Calculated properties

At the r²SCAN+rVV10 level, Fr8AmO6 in R-3 shows an average volume per atom of 29.8 Å³/atom.

According to DFT-r2SCAN, Y2Ni3CuAl4 in P-4m2 has an average volume per atom of 16.5 Å³/atom.

At the r²SCAN+rVV10 level, C20H17F5N2O2 in P1 shows an average volume per atom of 9.3 Å³/atom. As measured, it has a volume of 10.54 Å³/atom (293 K, diffraction).

According to DFT-r2SCAN, ordered Zr3In0.5Ga0.5 in Pm-3 has an average volume per atom of 21.7 Å³/atom.

At the DFT-r2SCAN level, LaNi4In in F-43m shows an average volume per atom of 15.2 Å³/atom.

At the r²SCAN+U+rVV10 level, Ni3O(OH)4 in P-3m1 shows an average volume per atom of 7.9 Å³/atom.

At the DFT-r2SCAN level, CuAgZn in C2/m shows an average volume per atom of 14.2 Å³/atom.

According to r²SCAN+rVV10, KCdAcBr6 in P-31c has an average volume per atom of 36.8 Å³/atom.

According to DFT-r2SCAN, LaCuZn3 in P63/mmc has an average volume per atom of 18.6 Å³/atom.

According to r²SCAN+rVV10, Ba3LaS4 in Cmmm has an average volume per atom of 30.3 Å³/atom.

At the DFT-r2SCAN level, ordered W0.625Mo0.375 in P4/mmm shows an average volume per atom of 15.8 Å³/atom.

According to DFT-r2SCAN, RhPdZnSn in F-43m has an average volume per atom of 15.4 Å³/atom.